DFT results

Ga2Al3PSb4 in R3m
functional: hybrid DFT (HSE06)
mean atomic volume: 27 Å^3/atom

orthorhombic Co4HfZrSi4 in Cmmm
functional: DFT-PBEsol
mean atomic volume: 13 Å^3/atom

orthorhombic HfTiNi6 in Cmmm
functional: DFT-PBEsol
mean atomic volume: 12 Å^3/atom

LaNiZn in P4/nmm
functional: optB88-vdW
mean atomic volume: 20 Å^3/atom

cubic NbRuNiAl in F-43m
functional: rMS-RPBEl
mean atomic volume: 14 Å^3/atom

monoclinic Sr2Sc3InO8 in Cm, +1.5% biaxial strain in the (100) plane
functional: DFT (r2SCAN)
mean atomic volume: 13 Å^3/atom

δ-gallium selenide in P6_3mc, -2% uniaxial strain along [1-100]
functional: PET-OMat-S+D3(BJ) (machine-learned potential)
mean atomic volume: 24 Å^3/atom
experimental value: unstrained GaSe (P63mc): volume 24.41 Å³/atom (diffraction)

rhombohedral NaPt2Se3 in R-3m
functional: DFT (LDA)
mean atomic volume: 22 Å^3/atom

hexagonal YPt6B2 in P6/mmm
functional: DFT (r2SCAN)
mean atomic volume: 16 Å^3/atom

rhombohedral Cd5S4Te in R3m
functional: DFT (LDA)
mean atomic volume: 26 Å^3/atom

cubic YAg2Al in Fm-3m
functional: WC
mean atomic volume: 19 Å^3/atom

monoclinic Sn2Se2S in Pm
functional: rVV10
mean atomic volume: 26 Å^3/atom